Hf3ZrTi2N6 (Pm), +1.5% biaxial strain in the (001) plane by PET-OMAD-S (machine-learned potential) → cell volume per atom 11 Å3/atom
D022 VPd₃, biaxially strained by +1.2% in the (001) plane by PET-OMat-S (machine-learned potential) → cell volume per atom 15 Å3/atom [expt.: unstrained VPd3 (I4/mmm): volume 14.34 Å³/atom (diffraction)]